Simulation summary

When Ba3SrCa2Mo2O12 [#115] is calculated with r2SCAN meta-GGA, the volume is 15 Å³/atom.

In experiments on VO2 (P42/mnm), the volume is 9.77 Å³/atom (diffraction). When rutile VO2 [#136] is calculated with MACE-MPA-0 (machine-learned potential), the volume is 10 Å³/atom.

When WZr2MoSe8 [#25] is calculated with rev-vdW-DF2, the volume is 23 Å³/atom.

We ran GGA-PBEsol on Ta2Nb2As4SbP3 [#8] and found that its volume is 18 Å³/atom.

When GaAl2 [#12] is calculated with PET-OMAD-S (machine-learned potential), the volume is 16 Å³/atom.

Experiment gives Tl2SnCl6 (Fm-3m) a volume of 27.53 Å³/atom (diffraction). We ran PET-OMAD-S (machine-learned potential) on Tl2SnCl6 [#225] and found that its volume is 27 Å³/atom.

We ran r2SCAN meta-GGA on Co6Ni2Si3Ge [#6] and found that its volume is 11 Å³/atom.

When Hg5ZnSe3Te3 [Cm] is calculated with r2SCAN meta-GGA, the volume is 31 Å³/atom.

As measured, SiO2 (P3221) has a volume of 12.56 Å³/atom (298 K, diffraction). We ran r2SCAN meta-GGA on SiO2 [#141] and found that its volume is 9 Å³/atom.

When In2Ga4P3As3 [#8] is calculated with PET-OMat-S (machine-learned potential), the volume is 24 Å³/atom.

We ran PET-OMAD-S (machine-learned potential) on MgIn5 [#189] and found that its volume is 25 Å³/atom.

We ran PET-OMat-S (machine-learned potential) on Zn4CdSSe2Te2 [#8] and found that its volume is 26 Å³/atom.